formula & symmetry & functional & cell volume per atom [Å^3/atom] & measured \\
\hline
Cu2HgSiSeS3 & Pmn21 & HSE06 & 20 & - \\
Ag2MgSiSe3S & Pc & r2SCAN & 24 & - \\
ZrGeTe₄ & Cmc2₁, no. 36 & r2SCAN+rVV10 & 30 & volume = 29.04 Å³/atom (150 K, diffraction) \\
Na4Ca2MgGe2N6 & C2/m & r2SCAN & 13 & - \\